Simulation summary

Crystal & Symmetry & Case & Method & Result & measured \\
\hline
TlBa$_{2}$PuO$_{6}$ & C2/m & - & r²SCAN shifted to the HSE06 gap & refractive index at long wavelengths 2.34; electronic permittivity 5.46; refractive index at 589 nm 2.63; birefringence at long wavelengths 0.049; birefringence at 589 nm 0.060; onset of direct absorption at 1 per μm 2.28 eV & - \\
Cs$_{4}$H$_{2}$S & I$\bar{4}$2d & - & hybrid DFT (HSE06) & calculated least direct gap 3.77 eV; calculated band gap with spin-orbit coupling 3.61 eV & - \\
Na$_{4}$PmTb$_{3}$Te$_{8}$ & R$\bar{3}$m & - & r²SCAN+rVV10 & hole mass (in the ab plane) 0.38 m_e; hole mass (along c) 2.2 m_e & - \\
KAgY$_{2}$Br$_{8}$ & P2/m & - & r²SCAN+rVV10 shifted to the HSE06 gap & refractive index at long wavelengths 1.86; electronic permittivity 3.45; refractive index at 589 nm 1.90; birefringence at long wavelengths 0.091; birefringence at 589 nm 0.105; Abbe number 26 & - \\
Fr$_{2}$CuO$_{2}$ & I4/mmm & - & r²SCAN+rVV10 & mean Bader charge (Fr) 0.83 e; mean Bader charge (Cu) 0.64 e; mean Bader charge (O) -1.15 e & - \\
Y$_{3}$SiTe$_{2}$ & C2/c & - & r²SCAN+rVV10 & electrons per atom (filled shells, Y 4d) 2.1; band centre from the Fermi level (filled shells, Y 4d) -3.10 eV; electrons per atom (filled shells, Si 3p) 3.3; band centre from the Fermi level (filled shells, Si 3p) -1.94 eV; electrons per atom (filled shells, Te 5s) 1.6; band centre from the Fermi level (filled shells, Te 5s) -12.52 eV & - \\
K2SrVB5O12 & P21 & - & DFT (r2SCAN) & volume 13.1 Å³ per atom & volume = 12.98 Å³/atom (296 K, diffraction) \\
Rb$_{4}$CePu$_{3}$S$_{8}$ & R$\bar{3}$m & - & r²SCAN+rVV10 & magnetisation 0.41 T & - \\
K$_{3}$Cd$_{2}$ZnF$_{9}$ & P$\bar{3}$m1 & - & hybrid DFT (HSE06) & calculated band gap 5.41 eV & - \\
Dy$_{2}$Cu$_{12}$Ga$_{5}$ & R$\bar{3}$m & - & DFT (r2SCAN) & plasma frequency 4.12 eV; rms Fermi velocity 4.72 ×10⁵ m/s; resistivity times mean free path 15.0 ×10⁻¹⁶ Ω m²; lowest plasma frequency 3.81 eV; highest plasma frequency 4.27 eV; resistivity times mean free path along best axis 14.3 ×10⁻¹⁶ Ω m² & - \\
Cs3Cd2Cl4F3 & Imm2 & - & r²SCAN+rVV10 shifted to the HSE06 gap & refractive index at long wavelengths 1.67; electronic permittivity 2.79; refractive index at 589 nm 1.69; birefringence at long wavelengths 0.046; birefringence at 589 nm 0.051; Abbe number 46 & - \\
Ir$_{4}$PtIn$_{5}$ & P4/mmm & - & DFT (r2SCAN) & interband ε2 (3 eV) 12; interband ε2 (5 eV) 7.4 & - \\
MgMoRu$_{2}$ & P4/mmm & 99Ru Mössbauer resonance & DFT (r2SCAN) & isomer shift against Ru metal (Ru) -0.13 mm/s; quadrupole coupling (Ru) -0.11 mm/s; field gradient Vzz (Ru) -1.44 ×10²¹ V/m²; field gradient's asymmetry (Ru) 0.00 & - \\
Mg$_{2}$InNbN$_{4}$ & Pmn2$_{1}$ & - & DFT (r2SCAN) & nearest neighbours (Nb–N) 1.94 Å; nearest neighbours (Mg–N) 2.09 Å; nearest neighbours (In–N) 2.15 Å & - \\
LaC2IO6 & C2/c & - & DFT (r2SCAN) & mean Bader charge (La) 2.35 e; mean Bader charge (C) 2.38 e; mean Bader charge (I) 0.57 e; mean Bader charge (O) -1.28 e & - \\
Tl$_{2}$CeU$_{3}$O$_{12}$ & R$\bar{3}$m & - & DFT (r2SCAN) & field gradient Vzz (Tl) -5.10 ×10²¹ V/m²; field gradient's asymmetry (Tl) 0.00; field gradient Vzz (Ce) 1.17 ×10²¹ V/m²; field gradient's asymmetry (Ce) 0.00; field gradient Vzz (U) -26.5 ×10²¹ V/m²; field gradient's asymmetry (U) 0.11 & - \\